First-principles data

crystal	symmetry	case	functional	remark	result	measured
Sn4GeSiC2	Pm	at a pressure of 8 GPa	r2SCAN meta-GGA	-	density of states within about 0.2 eV of the Fermi energy 0.208 states/eV per atom	-
Hf5Ni4Ge	P4/mmm	-	DFT (PBEsol)	-	density of states within about 0.2 eV of the Fermi energy 0.810 states/eV per atom	-
Rb2CuPo2	Ibam	+1.5% biaxial strain in the (001) plane, other dimensions held	DFT-LDA	-	density of states within about 0.2 eV of the Fermi energy 0.926 states/eV per atom	-
YTiCl6	Fm-3m	-	DFT (PBEsol)	-	density of states within about 0.2 eV of the Fermi energy 0.641 states/eV per atom; spin polarization around the Fermi energy 99.86 %; largest local spin magnetic moment μ_spin 0.817 Bohr magnetons	-
Be5Fe	F-43m	-	TM	-	density of states within about 0.2 eV of the Fermi energy 0.507 states/eV per atom; spin polarization around the Fermi energy -67.50 %; largest local spin magnetic moment μ_spin 1.497 Bohr magnetons	-
Ni2AgSn	Amm2	-	r2SCAN meta-GGA	-	density of states within about 0.2 eV of the Fermi energy 0.634 states/eV per atom	-
Co3Pt2	P-3m1	-	DFT (PBEsol)	doubtful	density of states within about 0.2 eV of the Fermi energy 0.961 states/eV per atom; spin polarization around the Fermi energy -36.96 %	-
A15 Ta3Au	Pm-3n	(111) biaxial strain, ε = -1%	DFT (PBEsol)	-	density of states within about 0.2 eV of the Fermi energy 1.431 states/eV per atom; strain energy per atom 1.939 meV atom⁻¹; average in-plane stress (tensile positive) -2.020 GPa	-
TiNiAl6	C2/m	at 2.5 GPa	DFT-LDA	-	density of states within about 0.2 eV of the Fermi energy 0.416 states/eV per atom	-
Ag5Li3	P4/mmm	-	r2SCAN meta-GGA	-	density of states within about 0.2 eV of the Fermi energy 0.325 states/eV per atom	-
In2Ga2AsSb3	R-3m	-1.5% uniaxial deformation along [0001]	r2SCAN-L	doubtful	density of states within about 0.2 eV of the Fermi energy 0.604 states/eV per atom	-
β-niobium hemicarbide	P-31m	+3.38% shear, axes [11-20] and [1-100]	r2SCAN-L	-	density of states within about 0.2 eV of the Fermi energy 0.436 states/eV per atom	-
Ga4SSe5	C2/m	on the lattice of In4SSe5	r2SCAN meta-GGA	-	density of states within about 0.2 eV of the Fermi energy 0.092 states/eV per atom	-
epsilon-Fe3Ge	-	+2.4% uniaxial deformation along [0001]	r2SCAN meta-GGA	-	density of states within about 0.2 eV of the Fermi energy 0.552 states/eV per atom; spin polarization around the Fermi energy -26.07 %; largest local spin magnetic moment μ_spin 2.651 Bohr magnetons; strain energy per atom 5.445 meV atom⁻¹; stress along the uniaxial loading direction (positive for tension) 5.785 GPa	unstrained Fe3Ge (hexagonal kagome, Mn3Sn type, P63/mmc): ordered moment = 2 μB (for Fe)
Mg3CuO4	Cmmm	-	WC	-	density of states within about 0.2 eV of the Fermi energy 0.205 states/eV per atom; spin polarization around the Fermi energy -98.01 %; largest local spin magnetic moment μ_spin 0.571 Bohr magnetons	-
Sr2AgSn	P2_1/m	-	HSE06 hybrid DFT	-	density of states within about 0.2 eV of the Fermi energy 0.547 states/eV per atom	-
Sc3AlO	Pm-3m	(111) biaxial strain, ε = +3%	DFT (PBEsol)	-	density of states within about 0.2 eV of the Fermi energy 0.695 states/eV per atom; strain energy per atom 19.66 meV atom⁻¹; average in-plane stress (tensile positive) 6.233 GPa	-
Nb3TiC2Ge2	P3m1	-	HSE06 hybrid DFT	-	density of states within about 0.2 eV of the Fermi energy 0.387 states/eV per atom; G_VRH 98.65 GPa; isotropic Young's modulus in the Voigt–Reuss–Hill (VRH) scheme 253.9 GPa; C11 284.1 GPa; C12 145.1 GPa; C13 155.3 GPa	-
Co2InAg3Ru4	Amm2	in the unit cell of Co2InAg3Cu4	HISS	-	density of states within about 0.2 eV of the Fermi energy 0.351 states/eV per atom; spin polarization around the Fermi energy -15.47 %; largest local spin magnetic moment μ_spin 2.254 Bohr magnetons	-
HfPdPtAl	F-43m	-	MS-PBEl	-	density of states within about 0.2 eV of the Fermi energy 0.513 states/eV per atom; mean Fermi velocity ⟨v_F⟩ 5.341 10⁵ m/s	-
AlB2-type BaGa2	P6/mmm	-	HSE06 hybrid DFT	-	density of states within about 0.2 eV of the Fermi energy 0.457 states/eV per atom; mean Fermi velocity ⟨v_F⟩ 4.160 10⁵ m/s	-
HfNb2MoC4	C2/m	-	M06-SX	-	density of states within about 0.2 eV of the Fermi energy 0.267 states/eV per atom	-
Hf2IrRhFe2Ga2	P-4m2	-	DFT (PBEsol)	-	density of states within about 0.2 eV of the Fermi energy 0.154 states/eV per atom	-
CdCuZn2Se4	I-42m	-	AM05	-	density of states within about 0.2 eV of the Fermi energy 0.588 states/eV per atom	-